Formula  Symmetry  System  expt.  Method  Result
orthorhombic IrMg6  Cmcm  (110) surface plane, terminated by Mg over 2 Mg  -  r²SCAN  surface energy 0.9 J/m2
hexagonal AgCaSb  P63mc  (10-10) surface plane, terminated by a half layer of Ca over AgSb, from the bulk band edges  -  HSE06  electron affinity (EA) 1.5 eV
rhombohedral Bi8Te9  R-3m  -  formation enthalpy -286.9 kJ/mol, or -0.1749 eV/atom (powder, 298 K, EMF of concentration cells)  r2SCAN+rVV10  E_form -0.2 eV per atom
tetragonal Au3PdLa2Ge4  P4mm  (100) surface plane, terminated by LaPdAuGe2 over LaAu2Ge2 and, on the other side, terminated by LaAu2Ge2 over LaPdAuGe2  -  r²SCAN  surface energy γ̄ (mean of top and bottom surfaces) 1.04 J/m2; azimuthally averaged mean surface stress (tensile > 0) 2.4 N/m
monoclinic HfO2  -  migration of the O vacancy, ion charge: -2, path: the easiest that leads in all three directions  -  r2SCAN on a learned potential's paths  energy barrier for 3D migration 1.15 eV
monoclinic CsNH4O  P21/c  (001) surface plane, terminated by H (out of CsH2) over H, N, a half layer of H, N, H, Cs, a half layer of H, H, CsH (out of CsH2) and H, from the bulk band edges  -  r2SCAN+rVV10  electron affinity (EA) -0.4 eV
Bi6GeTe10  R-3m  (0001) surface, ending in Te over Bi, Te, Bi, Te, Te, Bi, Te and Ge  -  r2SCAN+rVV10  surface energy 0.2 J/m2
orthorhombic Al2Sr3Ge2  Immm  (013) surface plane, terminated by Sr over Al  -  r²SCAN  mean in-plane tensile surface stress 0.3 N/m